First-principles data

AlCu [Pm-3m, cubic]
functional: WC
theoretical VBM–CBM gap: 0.00 eV
experimental value: AlCu (C2/m): band gap = 0 eV (metallic, no gap)

EuAl2Si2 [P-3m1, trigonal]
functional: PBE
theoretical VBM–CBM gap: 0.00 eV

PbSi5N8 [R-3m], +1.5% biaxial strain in the (0001) plane
functional: PBE
cell volume per atom: 9.9 Å³/atom

Pb2HfTiO6 [Fm-3m, cubic]
functional: HSE03
theoretical minimum direct band gap: 3.415 eV

NaFe5O8 [R-3m, rhombohedral]
functional: PBE+U
magnetization M: 0.36 Bohr magnetons per atom

Cd2Zn8S8TeSe [Pm, monoclinic]
functional: PET-OMat-S (machine-learned potential)
cell volume per atom: 22.6 Å³/atom

Sb2STe2 [R3m]
functional: SevenNet-0+D3(BJ) (machine-learned potential)
cell volume per atom: 28.9 Å³/atom

ordered AlAs0.5Sb0.5 [P-4m2, tetragonal]
functional: mBJ
average electron effective mass: 0.22 m0

HfTaC2 [R-3m, rhombohedral], +2.4% strain applied along the [1-100] axis
functional: PBE
density of electronic states g(E) within roughly 0.2 eV on either side of the Fermi level: 0.281 states/eV per atom
mean magnitude of the group velocity on the Fermi surface: 7.298 10⁵ m/s
strain-induced change in total energy: 9.751 meV/atom
stress along the uniaxial loading direction (positive for tension): 10.95 GPa

WS2 [P42/mnm, tetragonal]
functional: PBEsol
formation energy per atom: -0.49 eV per atom
experimental value: WS2 (P63/mmc): formation enthalpy = -259.4 kJ/mol (thermochemical tables)

Hf2ZrNbO8 [Pmm2], +1.2% uniaxial strain along [001]
functional: PBEsol
strain-induced change in total energy: 1.230 meV/atom
stress along the uniaxial loading direction (positive for tension): 3.445 GPa

AuAlSSe [Cc, monoclinic], keeping the AgAlSSe lattice
functional: PBE
average electron effective mass: 0.38 m0

Cu6InSn [P4/mmm, tetragonal], +1% (001) biaxial strain
functional: PW91
remark: doubtful
strain-induced change in total energy: 1.398 meV/atom

scheelite-type NaLaW2O8 [I-4, tetragonal]
functional: PBE
cell volume per atom: 14.4 Å³/atom

La3Ir2 [R-3, rhombohedral]
functional: r²SCAN
a: 8.908 Å
length of lattice vector c: 17.53 Å
density: 9.937 g/cm^3
average nearest-neighbour interatomic distance: 2.938 Å

Th2Ag [I4/mcm], on the lattice of Th2Cu
functional: LDA
density of electronic states g(E) within roughly 0.2 eV on either side of the Fermi level: 1.131 states/eV per atom

Ti3Cu2Al2 [I4mm]
functional: PBEsol
formation energy per atom: -0.26 eV per atom

Sn2WCrS8, sheet, +4.5% biaxial strain in its plane
functional: PBEsol
spin polarization near E_F: 0.76 %
largest single-site spin moment (m_max): 1.251 μ_B
strain-induced change in total energy: 21.24 meV/atom
mean in-plane stress (σ_xx + σ_yy)/2 (negative in compression): 2.476 N/m

TaNbO5 [Pmn21], +1.5% uniaxial strain along [001]
functional: PBE
theoretical VBM–CBM gap: 2.04 eV

ordered In0.5Ga0.5N [P3m1, trigonal]
functional: GW (G₀W₀@PBEsol)
theoretical VBM–CBM gap: 1.00 eV
experimental value: In0.5Ga0.5N (alloy, wurtzite, P63mc): band gap = 1.75 eV (film, 295 K, optical absorption)

Sr2HfTiO6 [I4/m]
functional: MACE-MPA-0+D3(BJ) (machine-learned potential)
cell volume per atom: 12.8 Å³/atom

Sn3P4 [P63/m, hexagonal]
functional: SCAN
remark: doubtful: it includes the strain energy of another functional's geometry
formation energy per atom: 0.29 eV per atom

Ag9InSnSb [P4mm, tetragonal]
functional: PBE
density of electronic states g(E) within roughly 0.4 eV on either side of the Fermi level: 0.313 states/eV per atom

K2CuFeCl6 [P4/mmm]
functional: PBE
formation energy per atom: -1.20 eV per atom